Calculated properties

Ge4BiSb3Se10 [Pm]
functional: PBEsol
ρ_calc: 5.915 g/cm3
mean nearest-neighbour (NN) spacing: 2.636 Å
lattice parameter a: 8.942 Å
lattice constant b: 5.668 Å
cell length c: 9.169 Å
∠(a, c) of the conventional cell: 91.81 °

SnBiSbTe4 [C2/m]
functional: r2SCAN
ρ_calc: 6.975 g/cm3
mean nearest-neighbour (NN) spacing: 2.992 Å
lattice parameter a: 27.15 Å
lattice constant b: 4.350 Å
cell length c: 7.778 Å
∠(a, c) of the conventional cell: 95.70 °

LaGdPt2Bi2 [P-4m2]
functional: PBE
ρ_calc: 11.24 g/cm3
mean nearest-neighbour (NN) spacing: 2.969 Å
mean nearest-neighbour (NN) distance of gadolinium for a coordination number of 4: 2.943 Å
mean nearest-neighbour (NN) distance of lanthanum for a coordination number of 4: 3.020 Å

Li4C2PN3 [Amm2]
functional: PBEsol
ρ_calc: 1.442 g/cm3
mean nearest-neighbour (NN) spacing: 1.607 Å
lattice parameter a: 5.690 Å
lattice constant b: 5.631 Å
cell length c: 8.967 Å
average nearest-neighbor distance for nitrogen atoms: 1.234 Å

lithium metasilicate [Cmc2_1]
functional: PBEsol
ρ_calc: 2.534 g/cm3
mean nearest-neighbour (NN) spacing: 1.726 Å
lattice parameter a: 9.391 Å
lattice constant b: 5.382 Å
cell length c: 4.666 Å
mean nearest-neighbour (NN) distance of silicon for a coordination number of 4: 1.649 Å
experiment: density = 2.48 g/cm³, a = 9.394, b = 5.404, c = 4.649 Å (298 K, diffraction, on the paper's own axes)

L12 PtAu3 [Pm-3m]
functional: PBEsol
ρ_calc: 19.54 g/cm3
mean nearest-neighbour (NN) spacing: 2.869 Å
lattice parameter a: 4.058 Å
mean nearest-neighbour (NN) distance of platinum for a coordination number of 12: 2.869 Å
mean nearest-neighbour (NN) distance of gold for a coordination number of 12: 2.869 Å

Ge3CSi12 [Pm]
functional: PBEsol
ρ_calc: 3.083 g/cm3
mean nearest-neighbour (NN) spacing: 2.244 Å
lattice parameter a: 6.551 Å
lattice constant b: 3.778 Å
cell length c: 12.53 Å
∠(a, c) of the conventional cell: 100.0 °

YScV2Si4S4 [I4mm]
functional: PBEsol
ρ_calc: 4.225 g/cm3
mean nearest-neighbour (NN) spacing: 2.523 Å
lattice parameter a: 4.892 Å
cell length c: 15.65 Å
mean nearest-neighbour (NN) distance of scandium for a coordination number of 9: 2.771 Å
mean nearest-neighbour (NN) distance of yttrium for a coordination number of 9: 2.780 Å

ScAl2Ga3As6 [P31m]
functional: PBEsol
ρ_calc: 4.434 g/cm3
mean nearest-neighbour (NN) spacing: 2.464 Å
lattice parameter a: 7.036 Å
cell length c: 6.618 Å
mean nearest-neighbour (NN) distance of aluminum for a coordination number of 4: 2.442 Å
mean nearest-neighbour (NN) distance of scandium for a coordination number of 4: 2.609 Å

ordered AgBr0.25Cl0.75 [Pm-3m]
functional: PBE
ρ_calc: 5.630 g/cm3
mean nearest-neighbour (NN) spacing: 2.835 Å
lattice parameter a: 5.669 Å
mean nearest-neighbour (NN) distance of bromine for a coordination number of 6: 2.835 Å
mean nearest-neighbour (NN) distance of chlorine for a coordination number of 6: 2.835 Å

Sc2InGaO6 [R3]
functional: PBE
ρ_calc: 5.196 g/cm3
mean nearest-neighbour (NN) spacing: 2.043 Å
lattice parameter a: 5.345 Å
cell length c: 14.35 Å
mean nearest-neighbour (NN) distance of indium for a coordination number of 6: 2.224 Å
mean nearest-neighbour (NN) distance of gallium for a coordination number of 6: 2.057 Å

Ta2Nb2PN3 [C2]
functional: PBEsol
ρ_calc: 10.80 g/cm3
mean nearest-neighbour (NN) spacing: 2.258 Å
lattice parameter a: 4.236 Å
lattice constant b: 10.61 Å
cell length c: 4.247 Å
∠(a, c) of the conventional cell: 91.84 °

In2Al2P3As [Cm]
functional: PBE
ρ_calc: 3.875 g/cm3
mean nearest-neighbour (NN) spacing: 2.455 Å
lattice parameter a: 13.60 Å
lattice constant b: 4.083 Å
cell length c: 7.072 Å
∠(a, c) of the conventional cell: 99.98 °

Zr2CN [P4/mmm]
functional: PBEsol
ρ_calc: 7.066 g/cm3
mean nearest-neighbour (NN) spacing: 2.304 Å
mean nearest-neighbour (NN) distance of nitrogen for a coordination number of 6: 2.305 Å
mean nearest-neighbour (NN) distance of carbon for a coordination number of 6: 2.305 Å

MgCdCu2O4 [Pm]
functional: PBEsol
ρ_calc: 5.534 g/cm3
mean nearest-neighbour (NN) spacing: 1.974 Å
lattice parameter a: 4.938 Å
lattice constant b: 3.355 Å
cell length c: 5.937 Å
∠(a, c) of the conventional cell: 90.47 °

InSc2GaAl2N6 [Cm]
functional: PBE
ρ_calc: 4.419 g/cm3
mean nearest-neighbour (NN) spacing: 1.974 Å
lattice parameter a: 12.07 Å
lattice constant b: 3.343 Å
cell length c: 7.888 Å
∠(a, c) of the conventional cell: 103.1 °

AlIn2GaN4 [P-42m]
functional: PBEsol
ρ_calc: 6.087 g/cm3
mean nearest-neighbour (NN) spacing: 1.980 Å
lattice parameter a: 4.687 Å
cell length c: 4.748 Å
mean nearest-neighbour (NN) distance of indium for a coordination number of 4: 2.140 Å
mean nearest-neighbour (NN) distance of gallium for a coordination number of 4: 1.976 Å

Al7P3SbAs3 [P1]
functional: PBE
ρ_calc: 3.221 g/cm3
mean nearest-neighbour (NN) spacing: 2.430 Å
lattice parameter a: 5.704 Å
lattice constant b: 6.975 Å
cell length c: 9.014 Å
mean nearest-neighbour (NN) distance of arsenic for a coordination number of 4: 2.485 Å

Bi2SbAsS4I4 [Pm]
functional: PBE+D3(BJ)
ρ_calc: 5.994 g/cm3
mean nearest-neighbour (NN) spacing: 2.712 Å
lattice parameter a: 8.448 Å
lattice constant b: 4.042 Å
cell length c: 10.15 Å
∠(a, c) of the conventional cell: 90.13 °

InGaO3 [R3c]
functional: PBE
ρ_calc: 6.730 g/cm3
mean nearest-neighbour (NN) spacing: 1.998 Å
lattice parameter a: 5.323 Å
cell length c: 14.03 Å
mean nearest-neighbour (NN) distance of gallium for a coordination number of 6: 2.054 Å
mean nearest-neighbour (NN) distance of indium for a coordination number of 6: 2.204 Å

In2AlGa3As6 [C2]
functional: PBEsol
ρ_calc: 5.185 g/cm3
mean nearest-neighbour (NN) spacing: 2.489 Å
lattice parameter a: 5.794 Å
lattice constant b: 17.47 Å
cell length c: 5.793 Å
∠(a, c) of the conventional cell: 90.05 °

ordered Ta0.25Nb0.75 [Fm-3m]
functional: PBEsol
ρ_calc: 10.89 g/cm3
mean nearest-neighbour (NN) spacing: 2.834 Å
lattice parameter a: 6.546 Å
mean nearest-neighbour (NN) distance of tantalum for a coordination number of 8: 2.834 Å
mean nearest-neighbour (NN) distance of niobium for a coordination number of 8: 2.834 Å

PtMo3Te4Se4 [Pm]
functional: rVV10
ρ_calc: 7.447 g/cm3
mean nearest-neighbour (NN) spacing: 2.643 Å
lattice parameter a: 6.084 Å
lattice constant b: 3.487 Å
cell length c: 13.76 Å
∠(a, c) of the conventional cell: 91.30 °

Ga8PN7 [Fm-3m]
functional: PBE
ρ_calc: 6.628 g/cm3
mean nearest-neighbour (NN) spacing: 2.172 Å
lattice parameter a: 8.829 Å
mean nearest-neighbour (NN) distance of nitrogen for a coordination number of 6: 2.195 Å
mean nearest-neighbour (NN) distance of phosphorus for a coordination number of 6: 2.300 Å

BaSrHfTiO6 [Pmm2]
functional: PBEsol
ρ_calc: 6.865 g/cm3
mean nearest-neighbour (NN) spacing: 2.104 Å
lattice parameter a: 5.672 Å
lattice constant b: 5.677 Å
cell length c: 4.111 Å
mean nearest-neighbour (NN) distance of titanium for a coordination number of 6: 1.991 Å

Al2GaP3O12 [C2]
functional: PBE
ρ_calc: 2.755 g/cm3
mean nearest-neighbour (NN) spacing: 1.581 Å
lattice parameter a: 8.729 Å
lattice constant b: 5.051 Å
cell length c: 11.18 Å
∠(a, c) of the conventional cell: 90.66 °

Hf2TiC3 [Immm]
functional: PBEsol
ρ_calc: 10.61 g/cm3
mean nearest-neighbour (NN) spacing: 2.235 Å
lattice parameter a: 3.192 Å
lattice constant b: 4.522 Å
cell length c: 9.560 Å
mean nearest-neighbour (NN) distance of titanium for a coordination number of 6: 2.232 Å

Ba3SrBiSb [Imm2]
functional: PBEsol
ρ_calc: 5.536 g/cm3
mean nearest-neighbour (NN) spacing: 3.520 Å
lattice parameter a: 5.146 Å
lattice constant b: 5.216 Å
cell length c: 18.55 Å
mean nearest-neighbour (NN) distance of barium for a coordination number of 5: 3.675 Å

SiC3O8 [C2]
functional: PBEsol
ρ_calc: 3.079 g/cm3
mean nearest-neighbour (NN) spacing: 1.390 Å
lattice parameter a: 5.929 Å
lattice constant b: 5.904 Å
cell length c: 5.921 Å
∠(a, c) of the conventional cell: 90.32 °

KRb3Pd6Te8 [C2]
functional: PBE
ρ_calc: 5.499 g/cm3
mean nearest-neighbour (NN) spacing: 2.931 Å
lattice parameter a: 6.897 Å
lattice constant b: 28.67 Å
cell length c: 6.878 Å
∠(a, c) of the conventional cell: 119.8 °

ZnVF5 [C2/c]
functional: r2SCAN
ρ_calc: 4.014 g/cm3
mean nearest-neighbour (NN) spacing: 1.925 Å
lattice constant b: 6.134 Å
cell length c: 7.471 Å
∠(a, c) of the conventional cell: 116.5 °
mean nearest-neighbour (NN) distance of zinc for a coordination number of 5: 2.011 Å

Na3LiO2 [Pn-3m]
functional: PBEsol
ρ_calc: 2.328 g/cm3
mean nearest-neighbour (NN) spacing: 2.321 Å
lattice parameter a: 5.359 Å
mean nearest-neighbour (NN) distance of lithium for a coordination number of 4: 2.321 Å
mean nearest-neighbour (NN) distance of sodium for a coordination number of 4: 2.321 Å